DFT results

ZrV<sub>2</sub>H<sub>4</sub> (zirconium vanadium hydride) [I4<sub>1</sub>/a] | MACE-MPA-0 (machine-learned potential) | average volume per atom 8.5 Å³/atom
Sr<sub>2</sub>PbZrO<sub>6</sub> (strontium lead zirconium oxide) [Fm-3m] | r²SCAN | average volume per atom 14.7 Å³/atom
cubic BaSnO3 [Pm-3m] | SCAN | average volume per atom 14.1 Å³/atom [experimental value: volume = 13.87 Å³/atom (diffraction)]
TaNb6P7 [P-6m2] | PET-MAD-S 1.6 (machine-learned potential) | average volume per atom 15.9 Å³/atom
Mn-Fe-Ni-Co compound MnFe<sub>3</sub>Ni<sub>3</sub>Co [Pmm2] | MACE-MPA-0 (machine-learned potential) | average volume per atom 11.6 Å³/atom
8H-SiC [P63mc], +1% uniaxial strain along [1-100] | PET-OMAD-S (machine-learned potential) | average volume per atom 10.4 Å³/atom [experimental value: unstrained SiC (8-layer polytype, P63mc): volume = 10.34 Å³/atom (diffraction)]
InScN2 [P3m1] | PBEsol | average volume per atom 14.8 Å³/atom
MnNiP (manganese nickel phosphide) [P-62m], -1.6% biaxial strain in the (0001) plane | PBE | average volume per atom 11.2 Å³/atom
CuAu-type InCuTe<sub>2</sub>, at 2 GPa | PBEsol | average volume per atom 28.6 Å³/atom [experimental value: InCuTe2 (I-42d) at ambient pressure: volume = 29.33 Å³/atom (diffraction)]
Cr5NiTe6 [P-3m1] | PBE | average volume per atom 22.0 Å³/atom
GeSi3 [Fmm2] | GFN1-xTB (tight binding) | average volume per atom 23.7 Å³/atom
ZnS (zinc sulfide) [P6<sub>3</sub>mc], -0.8% biaxial strain in the (11-20) plane | PET-OMAD-S (machine-learned potential) | average volume per atom 19.0 Å³/atom [experimental value: unstrained ZnS (16-layer polytype, P63mc): volume = 19.78 Å³/atom (diffraction)]
SnSi3 [P-4m2] | r²SCAN | average volume per atom 23.4 Å³/atom
Pt3Fe [Cmmm] | PBEsol | average volume per atom 14.3 Å³/atom [experimental value: Pt3Fe (Pm-3m): volume = 14.42 Å³/atom (diffraction)]
Bi<sub>5</sub>AsSe<sub>3</sub>Te<sub>3</sub> [P3m1] | r²SCAN+rVV10 | average volume per atom 31.0 Å³/atom
ZrO<sub>2</sub> (zirconium oxide) [Pca2<sub>1</sub>], -1.5% uniaxial strain along [010] | PET-MAD-S 1.6 (machine-learned potential) | average volume per atom 11.3 Å³/atom [experimental value: unstrained ZrO2 (Pca21): volume = 11.28 Å³/atom (diffraction)]
Hf<sub>3</sub>Ti<sub>3</sub>Al<sub>6</sub>C<sub>10</sub> (hafnium titanium aluminum carbide) [P3m1], at 10 GPa | PBE | average volume per atom 10.9 Å³/atom
Bi [Fm-3m] | r²SCAN | average volume per atom 31.4 Å³/atom [experimental value: Bi (R-3m): volume = 35.39 Å³/atom (diffraction)]
In<sub>3</sub>SbS<sub>2</sub>Se<sub>4</sub> [Cm], +1% uniaxial strain along [100] | PBE+D3(BJ) | average volume per atom 25.2 Å³/atom
Hf<sub>3</sub>FeAl<sub>2</sub>C (hafnium iron aluminum carbide) [Fd-3m] | PBE | average volume per atom 15.4 Å³/atom
ScY<sub>2</sub>BN<sub>4</sub> [Cm] | MACE-MPA-0 (machine-learned potential) | average volume per atom 17.6 Å³/atom
TiCo6Ge6 [P6/mmm] | PBEsol | average volume per atom 12.5 Å³/atom
B2 AlRu [Pm-3m], -1.5% biaxial strain in the (001) plane | PBEsol | average volume per atom 13.0 Å³/atom [experimental value: unstrained AlRu (Pm-3m): volume = 13.39 Å³/atom (diffraction)]
PbZn2PBi [P4mm] | PBE | average volume per atom 26.6 Å³/atom